Computed values

| compound | space group | case | theory | remark | formation energy [eV atom⁻¹] | experiment |
|---|---|---|---|---|---|---|
| CrNb4ZrN6 | P3m1, No. 156 | - | PET-OMat-S (machine-learned potential) | - | -0.99 | - |
| RbNaO8Br2 | R3m | - | MACE-MPA-0+D3(BJ) (machine-learned potential) | - | -0.52 | - |
| rutile GeO2 | P42/mnm, No. 136 | - | LDA | - | -2.06 | formation enthalpy -580.1 kJ/mol, or -2.004 eV/atom (298.15 K) |
| InAu2 | Amm2, No. 38 | - | vdW-DF | - | -0.06 | - |
| In2GaAlS6 | R3 | - | GGA-PBE | - | -0.61 | - |
| V2Ti3CN4 | R3m, No. 160 | - | GGA-PBEsol | - | -1.50 | - |
| Mn2La2O7 | Fd-3m, No. 227 | - | vdW-DF-cx | doubtful: it includes the strain energy of another functional's geometry | -2.79 | - |
| InAlO3 | R32 | R32 order with 88% unlike pairs | SevenNet-0+D3(BJ) (machine-learned potential) | - | -2.29 | - |
| ordered RbBr0.5Cl0.5 | P4/mmm, No. 123 | - | GGA-PBE | - | -1.91 | - |
| InGaN2 | P3m1 | P3m1 order with 38% unlike pairs | MACE-MPA-0+D3(BJ) (machine-learned potential) | - | -0.27 | - |
| TaMg2FeO6 | Fm-3m, No. 225 | - | LDA | doubtful: it includes the strain energy of another functional's geometry | -2.43 | - |
| ScI3O9 | P63, No. 173 | - | LDA | - | -1.00 | - |